Calculated properties

Compound; Symmetry; experiment; Functional; Remark; Result
delafossite AgFeO2; R-3m; density 6.39 g/cm³ (delafossite, single crystal, Berman balance in toluene); r2SCAN+U; -; "theoretical density 6.51 g/cm³; decomposition energy ΔE_d (compound minus competing phases) -30 meV/atom"
monoclinic Y4Nb3O12(AsO4); C2; -; r2SCAN+rVV10; -; "theoretical density 5.51 g/cm³; decomposition energy ΔE_d (compound minus competing phases) 3 meV/atom; E_coh per atom 6.90 eV/atom"
orthorhombic NaHgAs; Pbcm; -; r2SCAN+rVV10; -; "theoretical density 6.43 g/cm³; decomposition energy ΔE_d (compound minus competing phases) 36 meV/atom; E_coh per atom 1.95 eV/atom"
trigonal LiTb2CdPb2; P3m1; -; DFT-PBEsol; -; "PBEsol orientation-averaged coefficient of linear thermal expansion α at 300 K in the full quasiharmonic approximation 17.3 10⁻⁶/K; proportion of the positive thermal expansion contribution cancelled by negative-Grüneisen phonons at 300 K in PBEsol 0.0 %"
PdCu4Al2; R-3m; -; DFT-r2SCAN; -; magnetization M 0.00 μB per atom
tetragonal Cu3Be2H; I-4m2; -; DFT-r2SCAN; -; "theoretical density 6.45 g/cm³; E_coh per atom 3.58 eV/atom; N(E_F) 0.164 per eV per atom"
β-zirconium diiodide; -; volume 31.73 Å³/atom (diffraction); rev-vdW-DF2; -; volume per atom 31.8 Å3/atom
CdTiO3; Pna21; CdTiO3 (Pnma): band gap 2.8 eV (powder, diffuse reflectance); DFT-HSE06; -; calculated E_gap 3.98 eV
tetragonal Ga2TeSe2; I4_1md; -; r2SCAN+rVV10; -; magnetization M 0.00 μB per atom
triclinic NaLi3Zn2Cl8; P1; -; r2SCAN+rVV10; -; magnetization M 0.00 μB per atom
NaAlSn; P4/nmm; -; DFT-r2SCAN; -; calculated E_gap 0.00 eV
tetragonal NiMn4S5; I4/m; -; DFT-HSE06; -; calculated E_gap 2.21 eV
tetragonal lithium auride; I4_1/amd; -; DFT-r2SCAN; -; "theoretical density 10.96 g/cm³; E_coh per atom 3.03 eV/atom; N(E_F) 0.275 per eV per atom"
double perovskite Ba2YSbO6; Fm-3m; -; DFT-r2SCAN; -; ε_∞ (r2SCAN) 3.95
monoclinic thallium indium disulfide; -; -; r2SCAN+rVV10; -; "maximum eigenvalue of the hole effective-mass tensor 0.84 m_0; energy separation between the highest and second-highest valence bands at the VBM k-point 0.71 eV; smallest splitting between the lowest and next conduction bands near the conduction band minimum 0.15 eV; minimum splitting between the top two valence bands near the VBM 0.53 eV; absolute CBM offset between spin channels 0.00 eV; splitting between the spin-up and spin-down valence band maxima 0.00 eV"
trigonal CaZn2P2; P-3m1; -; HSE06+D3; -; calculated E_gap 1.49 eV
Na2CuAu3; R-3m; -; DFT-r2SCAN; -; magnetization M 0.00 μB per atom
Li2TlSb; Fm-3m; -; DFT-HSE06; -; calculated E_g (direct) 0.48 eV
monoclinic Te2S; C2; -; DFT-r2SCAN; -; "maximum eigenvalue of the hole effective-mass tensor 1.86 m_0; energy separation between the highest and second-highest valence bands at the VBM k-point 1.09 eV; smallest splitting between the lowest and next conduction bands near the conduction band minimum 0.41 eV; minimum splitting between the top two valence bands near the VBM 0.24 eV; hole Fermi surface complexity factor 12.0"
BaFe2Se4; I4/m; -; DFT-r2SCAN; -; "theoretical density 5.14 g/cm³; E_coh per atom 4.09 eV/atom"
Na2BeI4; P21; -; r2SCAN+rVV10; -; "theoretical density 4.07 g/cm³; decomposition energy ΔE_d (compound minus competing phases) 38 meV/atom; E_coh per atom 2.79 eV/atom"
wolframite InTaO4; P2/c; -; optB86b-vdW; -; heat of formation -2.52 eV/atom
cubic WFeSi; F-43m; -; DFT-r2SCAN; -; magnetization M 0.00 μB per atom
orthorhombic CrSeCl; Pmmn; -; r2SCAN+rVV10; or more; maximum eigenvalue of the hole effective-mass tensor 50 m_0